Calculated properties

At the GGA-PBEsol level, In2BP3 in I-4m2 shows a V/N of 20.0 A^3/atom.

At the SCAN level, chalcopyrite copper aluminum diselenide in I4̄2d, #122 shows a V/N of 21.5 A^3/atom. Experiment gives it a volume of 21.54 Å³/atom (diffraction).

At the PET-MAD-S 1.6 (machine-learned potential) level, Pd8As2P in C2/m shows a V/N of 15.1 A^3/atom.

According to PET-MAD-S 1.6 (machine-learned potential), CuAg₃In₄Te₈ in R3m, #160 has a V/N of 33.0 A^3/atom.

According to r²SCAN, Ba3La4O9 in R3 has a V/N of 19.7 A^3/atom.

At the HSE level, zinc cyanamide in I4̄2d, #122 shows a V/N of 13.5 A^3/atom. When it is measured, the volume is 13.16 Å³/atom (293 K, diffraction).

According to GGA-PBEsol, CoCu₅Sn₆ in R3̄, #148 has a V/N of 17.9 A^3/atom.

According to GGA-PBEsol, LiCaCoH6 in F-43m has a V/N of 8.3 A^3/atom.